First-principles data

[r²SCAN] Ni2PdCu6Sn3 in Imm2, at 20 GPa: cell parameter a = 3.769 Å, b-axis lattice constant = 3.772 Å, c-axis length = 21.16 Å, ρ = 10.61 g/cm^3, average nearest-neighbor distance ⟨d_NN⟩ = 2.558 Å, average distance from the Pd site to its 12 nearest neighbors = 2.635 Å
[r²SCAN+D3(BJ)] ordered NbReS3.5Te0.5 in Pm: average volume per atom = 19 Å^3/atom
[GGA-PBEsol] IrFeZn6 in Pmm2 (remark: not the ground state): min. optical phonon freq. at Γ (imag. as negative) = 70.48 cm^-1
[PET-MAD-S 1.6 (machine-learned potential)] Mg2Sc6N in Fm-3m: min. optical phonon freq. at Γ (imag. as negative) = 124.1 cm^-1
[GGA-PBEsol] Y3AlO6 in R3 (remark: without LO-TO splitting): ω_max(Γ) = 642 cm^-1
[GGA-PBEsol] YMn2SnSi in I4mm (remark: not the ground state): ρ = 6.613 g/cm^3, average nearest-neighbor distance ⟨d_NN⟩ = 2.520 Å, cell parameter a = 3.929 Å, c-axis length = 11.24 Å, average distance from the Sn site to its 5 nearest neighbors = 2.602 Å
[HSE06+D3(BJ)] C10H6N4O4 in Fmmm, at 1.5 GPa: average volume per atom = 9 Å^3/atom [expt.: C10H6N4O4 (Fmmm) at ambient pressure: volume 9.86 Å³/atom (293 K, diffraction)]
[GGA-PBEsol] TaFeGa5 in P4/mmm, (001)-plane biaxial strain: -2.25%, cell clamped out of plane (remark: doubtful: the k-mesh, or the interpolation on it, may be too coarse): average DOS within approximately ±0.2 eV of the Fermi level = 0.462 states/eV per atom
[r²SCAN] Fe4N3 in I4/mmm, nonmagnetic calculation (remark: doubtful: it includes the strain energy of another functional's geometry): energy difference E − E(FM start) = 548.4 meV per Fe atom
[HSE06+D3(BJ)] Ti3S4Te2 in P3m1 (remark: doubtful: it includes the strain energy of another functional's geometry): formation energy per atom = -1.3 eV per atom
[rev-vdW-DF2] tetragonal MgF2, under biaxial strain of +1% in the (110) plane: calculated min. direct gap = 6.985 eV [expt.: unstrained MgF2 (P42/mnm): optical gap 11.8 eV (single crystal)]
[r²SCAN+SOC] KRb5Cu2Br4 in C2/m (remark: doubtful): hole effective mass (harmonic mean over directions) = 2.377 m0
[MACE-MPA-0 (machine-learned potential)] BaPdZn3 in Pm-3m: polycrystalline shear modulus in the Voigt-Reuss-Hill approximation = 22.42 GPa, Hill-averaged Young's modulus = 58.39 GPa, C11 = 123.6 GPa, C12 = 12.02 GPa, C44 = 10.86 GPa, isotropic Poisson ratio (VRH) = 0.302
[MACE-MPA-0 (machine-learned potential)] LaPdAs in I41md: average volume per atom = 23 Å^3/atom
[GGA-PBEsol] TiFe4Zn in F-43m, +0.8% biaxial strain in the (110) plane (remark: doubtful): ρ = 7.746 g/cm^3, average nearest-neighbor distance ⟨d_NN⟩ = 2.450 Å, smallest first-neighbour distance of iron = 2.301 Å, maximum first-shell bond length around iron = 2.364 Å, out-of-plane strain normal to (110) = -0.567 %
[r²SCAN+rVV10] Pt2Al in Pnma: average DOS within approximately ±0.4 eV of the Fermi level = 0.349 states/eV per atom
[HSE] In4SeS in R-3m, at 1 GPa: average volume per atom = 26 Å^3/atom
[r²SCAN] HfCSi2O8 in P3: formation energy per atom = -2.5 eV per atom
[GGA-PBEsol] Na2BeGeSb2 in P3m1: k (193 nm) = 2.090
[r²SCAN+D3(BJ)] TiTa2S2Se4 in P3m1: cell parameter a = 3.414 Å, c-axis length = 19.41 Å, ρ = 6.695 g/cm^3, average nearest-neighbor distance ⟨d_NN⟩ = 2.543 Å
[GGA-PBEsol] Fe3Al2Ga in P-3m1 (remark: without LO-TO splitting): ω_max(Γ) = 374 cm^-1
[AM05] Rb3RhO4 in I4/mmm (remark: doubtful: it includes the strain energy of another functional's geometry): formation energy per atom = -1.2 eV per atom
[HSE] AgAlGeO4 in I-4, I-4 site ordering, fraction of unlike pairs = 33%: relative energy taking the I-4 atomic ordering with 100% unlike-species pairs as zero = 55.88 meV atom⁻¹
[SevenNet-l3i5 (machine-learned potential)] Ba4HgPb2 in R-3m, on the lattice of Sr4HgPb2: polycrystalline shear modulus in the Voigt-Reuss-Hill approximation = 9.37 GPa, Hill-averaged Young's modulus = 25.97 GPa, C11 = 53.78 GPa, C12 = 36.24 GPa, C13 = 26.98 GPa, C33 = 55.12 GPa